tetragonal Zn₂SiTe₄ (I4̄) was studied in DFT-HSE06, where its volume per atom equals 29.8 Å^3/atom. Within DFT-r2SCAN, cubic La₃AlO (Pm3̄m) is found to have a volume per atom of 25.6 Å^3/atom. Within DFT-r2SCAN, SrInIO6 (P-31c) is found to have a volume per atom of 14.7 Å^3/atom. Within DFT-r2SCAN, tetragonal ordered Mg₀.₄Cd₀.₂Zn₀.₄Se (I4̄m2) is found to have a volume per atom of 25.3 Å^3/atom. Within DFT (LDA), rhombohedral Bi₄SeS₂ (R3̄m) is found to have a volume per atom of 27.3 Å^3/atom. tetragonal Zr₂Be₂Zn (P4/mbm) was studied in DFT-r2SCAN, where its volume per atom equals 15.4 Å^3/atom. In3AsP2 (Cc) was studied in DFT-HSE06, where its volume per atom equals 26.6 Å^3/atom. tetragonal ZrGa (I4₁/amd) was studied in DFT-r2SCAN, where its volume per atom equals 19.2 Å^3/atom. When it is measured, the volume is 19.20 Å³/atom (diffraction).